Simulation summary

Compound	Symmetry	System	measured	Theory	Remark	Calculated band gap [eV]
ZnSi	#62	-	-	DFT-HSE06	-	0.00
Y3AsTe2	#164	(0001)-plane biaxial strain: +1.5%, cell clamped out of plane	-	DFT-HSE06	-	0.00
Mg3HgS4	#215	-	-	DFT-HSE06	-	2.88
BeZnSe2	#160	uniaxial [0001] strain of +1%	-	DFT-HSE06	-	3.33
In2Al2N3P	Cm	+1% uniaxial strain along [001]	-	DFT-HSE06	-	0.52
Nb2Se3Te	#187	-	-	DFT (LDA)	-	0.00
wurtzite zinc(II) sulfide	-	+6.75% [0001]/[11-20] shear strain	unstrained ZnS (P63mc): band gap = 3.87 eV	GLLB-SC	-	3.55
NbTaSi	#139	-	-	HSE03	-	0.00
Cu2Hg2Sc2TeS5	#1	-	-	HISS	-	1.92
LiHg2TlSe2S2	#5	-	-	DFT-PBEsol	-	0.20
LiAuH2	#166	uniaxial [0001] strain of -3%	-	DFT-PBEsol	doubtful: the gap is so narrow that the bands may be crossed or inverted	0.03
TiPtCuAl	F-43m	on the lattice of TiNiCuAl	-	MS-B86bl	-	0.00
PdPt3Te4	#12	-	-	DFT-HSE06	-	0.00
BaSr3Al8	P3m1	on the lattice of BaCa3Al8	-	HISS+SOC	-	0.00
Sc2SeI4	#139	-	-	DFT (LDA)	-	0.00
Mg2Cd3S4Se	#44	-	-	DD-r2SCANH	-	3.33